DFT results

Li3Ba2NbN4 [C2/c] by Boltzmann equation in r2SCAN -> average phonon linewidth-to-frequency ratio at 300 K from the Boltzmann transport equation with r2SCAN 38.97 %
LaAg2Si2 [I4/mmm, no. 139] by r2SCAN -> cell volume per atom 20 Å3/atom [lab value: volume = 19.63 Å³/atom (diffraction)]
RbLiZnS2 [I-4m2, no. 119], temperature: 300, grain: 50 by PBEsol -> κL in the highest-conductivity direction (BTE, PBEsol, 300 K) 3.07 W/(m·K), PBEsol-BTE mean phonon thermal conductivity at 300 K neglecting phonon-isotope scattering 2.59 W/(m·K), PBEsol-BTE ratio of four-phonon to total scattering for heat-transporting modes at T = 300 K 20.0 %, Λ50 (PBEsol phonon BTE, 300 K) 13.2 nm, a-axis lattice thermal conductivity at 300 K (BTE, PBEsol) 3.07 W/(m·K), lattice thermal conductivity along the b axis at 300 K from the Boltzmann transport equation with PBEsol 3.07 W/(m·K)
In2Zr3Te6 [C2/m, no. 12], treated as non-magnetic by r2SCAN -> cell volume per atom 32 Å3/atom